Simulation summary

* ScAgTiS4 [Imma]: PET-OMAD-S (machine-learned potential) (remark: without LO-TO splitting) highest-frequency Γ mode without LO–TO splitting 379 1/cm
* Hg2Mg3ZnS4Se2 [Pm]: DFT (PBEsol) harmonic mean of the directional hole effective masses 0.242 mₑ, highest Γ-point phonon frequency of the simulation cell 336.5 1/cm, ΔH_mix relative to HgZn2S2Se (R3m) and HgMg2S2Se (R3m) 5.308 meV per atom
* I2Br [C2], uniaxial strain ∥ [010]: +2%: vdW-DF-C09 lowest zone-center optical phonon frequency (negative if imaginary) 34.58 1/cm
* C49 ZrSi2, at a pressure of 6 GPa: r2SCAN meta-GGA computed VBM–CBM gap 0.0 eV; vs experiment: ZrSi2 (Cmcm) at ambient pressure: band gap = 0 eV (metallic, no gap)
* LaCuGe2 [R-3m]: DFT-LDA near-Fermi-level density of states (DOS, window half-width ≈ 0.2 eV) 0.273 states/eV per atom, Fermi velocity averaged over the Fermi surface 4.654 10⁵ m/s
* NbSi3C3Sn [Pm]: HSE06 hybrid DFT near-Fermi-level density of states (DOS, window half-width ≈ 0.2 eV) 0.241 states/eV per atom
* LaAgZn2 [F-43m]: LDA+SOC near-Fermi-level density of states (DOS, window half-width ≈ 0.2 eV) 0.452 states/eV per atom, Fermi velocity averaged over the Fermi surface 4.745 10⁵ m/s
* wurtzite CdTe [P6_3mc]: mBEEF average volume per atom 35 A^3/atom; vs experiment: CdTe (F-43m): volume = 34.01 Å³/atom (diffraction)
* YScSeS [Pm]: HSE06 hybrid DFT computed VBM–CBM gap 0.0 eV
* Hf3Te2Se [R32]: HSE06 hybrid DFT lowest zone-center optical phonon frequency (negative if imaginary) 95.37 1/cm
* YScIn2N4 [I4/mmm]: HSE06 hybrid DFT average volume per atom 13 A^3/atom
* W2CoCu [Pmm2]: r2SCAN+rVV10 near-Fermi-level density of states (DOS, window half-width ≈ 0.2 eV) 0.722 states/eV per atom, Fermi velocity averaged over the Fermi surface 3.555 10⁵ m/s
* InBP2 [R3m], uniaxial strain ∥ [1-100]: -1.2%: HSE06 hybrid DFT computed VBM–CBM gap 0.5 eV
* BaNi3O4 [Cmmm], on the lattice of BaCu3O4: r2SCAN meta-GGA (remark: doubtful: the run may have ended in a false, metastable or unconverged electronic or spin state) computed VBM–CBM gap 0.0 eV
* chalcopyrite MgSiAs2: HSE06 hybrid DFT computed VBM–CBM gap 1.8 eV; vs experiment: optical gap = 1.83 eV (at an unstated temperature)
* LiTiPtTl [F-43m]: MACE-MPA-0 (machine-learned potential) compression modulus 139 GPa